Computed values

crystal; symmetry; case; theory; remark; atomic volume [Å^3/atom]; experiment
NbMo3S8; Pmm2; +3% uniaxial strain along [001]; GFN1-xTB (tight binding); doubtful: it relaxed to a cell whose proportions differ from the given one's by over 8%; 17.7; -
monoclinic Li2HfO3; C2/c; -; MACE-MPA-0 (machine-learned potential); -; 10.2; -
TaSi4C5; Imm2; -; GFN1-xTB (tight binding); -; 11.8; -
tetragonal TiNbN2; P4/mmm; (001)-plane biaxial strain: -0.75%; DFT-PBE; -; 10.1; -
ZrGeO4; Cmmm; -; DFT-PBE; -; 11.5; ZrGeO4 (I41/a): volume 10.41 Å³/atom (diffraction)
LiZnF3; Cmcm; at 16 GPa; PBEsol+D3(BJ); -; 8.6; -
hexagonal Zr3Al3C5; P63/mmc; -; PET-OMAD-S (machine-learned potential); -; 12.0; -
tetragonal HfZrSe4; P-4m2; -; DFT-PBE; -; 24.2; -
T2-V5B2Si; -; -; DFT-PBEsol; -; 11.0; volume 11.38 Å³/atom (diffraction)
trigonal MgCdZnSe3; P3m1; -; DFT-PBE; -; 26.7; -
trigonal InGa3Te4; P3m1; uniaxial strain ∥ [1-100]: +2%; PBE+D3(BJ); -; 31.3; -
tetragonal ScP2S4Br; P4/mmm; -; DFT (r2SCAN); -; 23.4; -
orthorhombic Ca3Mn2O7; Cmc21; uniaxial strain ∥ [001]: +3%; DFT (r2SCAN); -; 11.3; unstrained Ca3Mn2O7 (Cmc21): volume 11.10 Å³/atom (298 K, diffraction)
PtCo2NiB4; Pm; -1.5% biaxial strain in the (100) plane; PET-OMat-S (machine-learned potential); -; 8.5; -
monoclinic LiCrO2; C2/m; -; PBE+U; -; 9.1; LiCrO2 (R-3m): volume 8.76 Å³/atom (diffraction)
ZrN; P63/mmc; -1.5% biaxial strain in the (11-20) plane; DFT (LDA); -; 11.4; unstrained ZrN (Fm-3m): volume 11.99 Å³/atom (diffraction)